Computed values

MgGaP₂C₂ (No. 25)
functional: DFT-PBEsol
average volume per atom: 17.0 Å3/atom

ZnCdSn2O6 (Cm)
functional: PET-OMat-S (machine-learned potential)
average volume per atom: 14.1 Å3/atom

WC-type NbN (No. 187)
functional: PW91
average volume per atom: 10.9 Å3/atom
observed: volume 10.44 Å³/atom (diffraction)

NbSi₇C₈ (No. 156)
functional: SevenNet-0 (machine-learned potential)
average volume per atom: 10.9 Å3/atom

TlNaPb₂I₆ (No. 123)
functional: PET-MAD-S 1.6 (machine-learned potential)
average volume per atom: 49.6 Å3/atom

ordered PtGe₀.₅Si₀.₅ (No. 26), uniaxial strain ε = -1.2% along [001]
functional: PET-MAD-S 1.6 (machine-learned potential)
average volume per atom: 15.8 Å3/atom

ZrTe2 (P63/mmc)
functional: r2SCAN+rVV10
average volume per atom: 31.5 Å3/atom

MnCoNi₆ (No. 123), ε_biax = +0.8% in the (001) plane
functional: DFT-PBEsol
average volume per atom: 10.7 Å3/atom

TiSi₂O₆ (No. 21)
functional: DFT (LDA)
average volume per atom: 15.3 Å3/atom

ordered Ta₀.₂₅Nb₁.₇₅CN (No. 5), ε_biax = +0.8% in the (001) plane
functional: MACE-MPA-0 (machine-learned potential)
average volume per atom: 11.4 Å3/atom

MnPdNi₆ (No. 123)
functional: MACE-MPA-0 (machine-learned potential)
average volume per atom: 11.8 Å3/atom

4H-SiC, ε_biax = +0.5% in the (101̄0) plane
functional: GFN1-xTB (tight binding)
average volume per atom: 11.4 Å3/atom
observed: unstrained SiC (R3m): volume 10.34 Å³/atom (diffraction)

RuRh (No. 5), ε_biax = +0.5% in the (010) plane
functional: PET-OMAD-S (machine-learned potential)
average volume per atom: 13.5 Å3/atom

Ti3NbCo8 (R3m)
functional: PET-OMat-S (machine-learned potential)
average volume per atom: 12.3 Å3/atom

4H-ZnS (No. 186), ε_biax = +1.6% in the (0001) plane
functional: AM05
average volume per atom: 19.5 Å3/atom
observed: unstrained ZnS (4-layer polytype, P63mc): volume 19.81 Å³/atom (diffraction)

α-quartz SiO₂ (No. 152)
functional: PBE+D3(BJ)
average volume per atom: 12.7 Å3/atom
observed: volume 12.55 Å³/atom (diffraction)

ordered In₀.₅Ga₀.₅As₀.₅Sb₀.₅ (No. 160)
functional: DFT-PBEsol
average volume per atom: 28.6 Å3/atom

Ge₂SiN₄ (No. 9)
functional: PET-OMat-S (machine-learned potential)
average volume per atom: 11.0 Å3/atom

LuGaO₃ (No. 140)
functional: MACE-MPA-0 (machine-learned potential)
average volume per atom: 10.9 Å3/atom

Fe2RhCo (P4/mmm)
functional: vdW-DF-C09
average volume per atom: 12.0 Å3/atom

Al₅GaSb₆ (No. 157)
functional: DFT-PBEsol
average volume per atom: 29.2 Å3/atom

Sr₂RuNbO₆ (No. 87), uniaxial strain ε = -2% along [110]
functional: MACE-MPA-0 (machine-learned potential)
average volume per atom: 13.0 Å3/atom

NbRuO4 (Cmmm), +0.5% biaxial strain in the (010) plane
functional: DFT-r2SCAN
average volume per atom: 11.3 Å3/atom

Ba₂TiTaO₆ (No. 123), ε_biax = +1% in the (001) plane
functional: DFT-PBE
average volume per atom: 13.8 Å3/atom